Simulation summary

When MgHf4In5 (P4/mmm) is calculated with PET-OMAD-S (machine-learned potential) (remark: doubtful: the cell is unstable against strain in DFT), the C44 is 18.75 GPa, the VRH Poisson's ratio is 0.365, the isotropic aggregate V_P is 3.322 km/s, the v_t (polycrystal) is 1.530 km/s and the elastic Debye temperature θ_D is 185.9 K. We ran MACE-MPA-0 (machine-learned potential) on Cd2OSe (I-42d) and found that its C44 is 26.72 GPa, its VRH Poisson's ratio is 0.380, its isotropic aggregate V_P is 3.778 km/s, its v_t (polycrystal) is 1.664 km/s and its elastic Debye temperature θ_D is 198.8 K. When LaRhSiN (P4/nmm) is calculated with SevenNet-l3i5 (machine-learned potential), the C44 is 38.81 GPa, the VRH Poisson's ratio is 0.373, the isotropic aggregate V_P is 5.362 km/s, the v_t (polycrystal) is 2.415 km/s and the elastic Debye temperature θ_D is 316.1 K. We ran optB88-vdW on rosiaite (PbSb2O6) and found that its C44 is 40.47 GPa, its VRH Poisson's ratio is 0.304, its isotropic aggregate V_P is 4.800 km/s, its v_t (polycrystal) is 2.545 km/s and its elastic Debye temperature θ_D is 340.1 K. When W7Ni6 (R-3m) is calculated with PET-OMat-S (machine-learned potential), the C44 is 86.83 GPa, the VRH Poisson's ratio is 0.339, the isotropic aggregate V_P is 4.936 km/s, the v_t (polycrystal) is 2.437 km/s and the elastic Debye temperature θ_D is 342.5 K. We ran PET-MAD-S 1.6+D3(BJ) (machine-learned potential) on KClF6 (R-3) and found that its C44 is 11.30 GPa, its VRH Poisson's ratio is 0.233, its isotropic aggregate V_P is 3.827 km/s, its v_t (polycrystal) is 2.259 km/s and its elastic Debye temperature θ_D is 312.9 K. When AgHg2AlSe4 (I-42m) is calculated with DFT (PBEsol), the C44 is 22.64 GPa, the VRH Poisson's ratio is 0.369, the isotropic aggregate V_P is 3.399 km/s, the v_t (polycrystal) is 1.550 km/s and the elastic Debye temperature θ_D is 174.7 K. When Li4BaBi2 (R-3m) is calculated with PET-OMat-S (machine-learned potential), the C44 is 15.53 GPa, the VRH Poisson's ratio is 0.184, the isotropic aggregate V_P is 3.134 km/s, the v_t (polycrystal) is 1.950 km/s and the elastic Debye temperature θ_D is 214.8 K. We ran DFT (r2SCAN) on Cs2MgCl4 (I4/mmm) and found that its C44 is 4.10 GPa, its VRH Poisson's ratio is 0.316, its isotropic aggregate V_P is 3.184 km/s, its v_t (polycrystal) is 1.652 km/s and its elastic Debye temperature θ_D is 174.2 K. We ran SevenNet-0 (machine-learned potential) on K2GeF6 (P-3m1) and found that its C44 is 5.37 GPa, its VRH Poisson's ratio is 0.329, its isotropic aggregate V_P is 3.517 km/s, its v_t (polycrystal) is 1.776 km/s and its elastic Debye temperature θ_D is 239.4 K. We ran MACE-MPA-0 (machine-learned potential) on TiNi5Cu2 (I4/mmm) and found that its C44 is 108.6 GPa, its VRH Poisson's ratio is 0.301, its isotropic aggregate V_P is 5.637 km/s, its v_t (polycrystal) is 3.009 km/s and its elastic Debye temperature θ_D is 440.9 K. We ran MACE-MPA-0 (machine-learned potential) on RuNbO4 (P-421m) and found that its C44 is 69.94 GPa, its VRH Poisson's ratio is 0.355, its isotropic aggregate V_P is 7.322 km/s, its v_t (polycrystal) is 3.468 km/s and its elastic Debye temperature θ_D is 514.1 K. When CoPt4Ni (P4/mmm) is calculated with EAM (force field), the C44 is 93.17 GPa, the VRH Poisson's ratio is 0.372, the isotropic aggregate V_P is 4.270 km/s, the v_t (polycrystal) is 1.928 km/s and the elastic Debye temperature θ_D is 271.7 K. When BaCa2Mg (P4/mmm) is calculated with PET-OMAD-S (machine-learned potential), the C44 is 13.73 GPa, the VRH Poisson's ratio is 0.240, the isotropic aggregate V_P is 3.372 km/s, the v_t (polycrystal) is 1.973 km/s and the elastic Debye temperature θ_D is 191.0 K. We ran MACE-MPA-0 (machine-learned potential) on YMnAu4 (P4/mmm) and found that its C44 is 32.22 GPa and its VRH Poisson's ratio is 0.355. We ran PET-MAD-S 1.6 (machine-learned potential) on Ti2TaGe (P4/mmm) and found that its C44 is 74.72 GPa and its VRH Poisson's ratio is 0.343. When Co4NiCu (P3m1) is calculated with EAM (force field), the C44 is 56.20 GPa and the VRH Poisson's ratio is 0.327. When Mg2Cd2Se3Te (R3m) is calculated with MACE-MPA-0+D3(BJ) (machine-learned potential), the C44 is 10.53 GPa, the VRH Poisson's ratio is 0.368, the isotropic aggregate V_P is 3.678 km/s, the v_t (polycrystal) is 1.683 km/s and the elastic Debye temperature θ_D is 183.7 K. When Na4PtO4 (I4/m) is calculated with MACE-MPA-0 (machine-learned potential), the C44 is 13.95 GPa, the highest Γ-point phonon frequency of the simulation cell is 589.2 1/cm, the VRH Poisson's ratio is 0.305, the isotropic aggregate V_P is 3.618 km/s, the v_t (polycrystal) is 1.916 km/s and the elastic Debye temperature θ_D is 265.5 K. We ran PET-OMat-S (machine-learned potential) on MgMnPd6 (I4mm) and found that its C44 is 72.97 GPa, its VRH Poisson's ratio is 0.350, its isotropic aggregate V_P is 4.410 km/s, its v_t (polycrystal) is 2.117 km/s and its elastic Debye temperature θ_D is 285.0 K. We ran PET-OMat-S (machine-learned potential) on LaAgW2O8 (I-4) and found that its C44 is 10.71 GPa, its highest Γ-point phonon frequency of the simulation cell is 853.7 1/cm, its VRH Poisson's ratio is 0.393, its isotropic aggregate V_P is 3.591 km/s, its v_t (polycrystal) is 1.508 km/s and its elastic Debye temperature θ_D is 207.6 K. When Na2CaMgBr6 (R3) is calculated with PET-MAD-S 1.6 (machine-learned potential), the C44 is 14.35 GPa, the highest Γ-point phonon frequency of the simulation cell is 231.1 1/cm, the VRH Poisson's ratio is 0.300, the isotropic aggregate V_P is 3.467 km/s, the v_t (polycrystal) is 1.855 km/s and the elastic Debye temperature θ_D is 200.6 K. When Nb2Fe (I4/mmm) is calculated with PET-OMat-S (machine-learned potential), the C44 is 53.47 GPa, the VRH Poisson's ratio is 0.390, the isotropic aggregate V_P is 5.341 km/s, the v_t (polycrystal) is 2.272 km/s and the elastic Debye temperature θ_D is 303.8 K. We ran MACE-MPA-0 (machine-learned potential) on TaPd9InGa (I4/mmm) and found that its C44 is 87.50 GPa, its highest Γ-point phonon frequency of the simulation cell is 222.2 1/cm, its energy relative to the composition-weighted average of TaPd9Ga2 and TaPd9In2 in their I4/mmm forms is 5.884 meV/atom, its VRH Poisson's ratio is 0.320, its isotropic aggregate V_P is 4.699 km/s and its v_t (polycrystal) is 2.419 km/s. When SrMgPt2Sn (I-4m2) is calculated with PET-MAD-S 1.6 (machine-learned potential), the C44 is 33.25 GPa, the VRH Poisson's ratio is 0.339, the isotropic aggregate V_P is 3.643 km/s, the v_t (polycrystal) is 1.798 km/s and the elastic Debye temperature θ_D is 213.6 K. When CaZn3Al (I4mm) is calculated with PET-MAD-S 1.6 (machine-learned potential), the C44 is 25.46 GPa, the VRH Poisson's ratio is 0.316, the isotropic aggregate V_P is 4.516 km/s, the v_t (polycrystal) is 2.341 km/s and the elastic Debye temperature θ_D is 292.9 K. When Hg2SSe (I-42d) is calculated with Stillinger-Weber (force field), the C44 is 25.84 GPa, the VRH Poisson's ratio is 0.340, the isotropic aggregate V_P is 3.313 km/s, the v_t (polycrystal) is 1.632 km/s and the elastic Debye temperature θ_D is 182.8 K. When LaAg3In2 (P63/mmc) is calculated with PET-OMAD-S (machine-learned potential), the C44 is 10.21 GPa, the VRH Poisson's ratio is 0.407, the isotropic aggregate V_P is 3.224 km/s, the v_t (polycrystal) is 1.276 km/s and the elastic Debye temperature θ_D is 153.7 K. In experiments on AgGaS2 (I-42d), the Poisson's ratio is 0.37 and the Debye temperature is 255 K. We ran DFT (r2SCAN) on AgGaS2 (P3m1) and found that its C44 is 14.61 GPa, its VRH Poisson's ratio is 0.384, its isotropic aggregate V_P is 4.534 km/s, its v_t (polycrystal) is 1.970 km/s and its elastic Debye temperature θ_D is 249.0 K. When Sc4Rh2CoPd (R-3m) is calculated with PET-OMat-S (machine-learned potential), the C44 is 39.23 GPa, the VRH Poisson's ratio is 0.343, the isotropic aggregate V_P is 5.114 km/s, the v_t (polycrystal) is 2.499 km/s and the elastic Debye temperature θ_D is 325.9 K. We ran MACE-MPA-0 (machine-learned potential) on Nb5V2CN6 (P3m1) and found that its C44 is 73.66 GPa and its VRH Poisson's ratio is 0.336. When ZnNbF6 (P312) is calculated with SevenNet-0 (machine-learned potential), the C44 is 20.73 GPa, the VRH Poisson's ratio is 0.306, the isotropic aggregate V_P is 3.563 km/s, the v_t (polycrystal) is 1.882 km/s and the elastic Debye temperature θ_D is 261.2 K.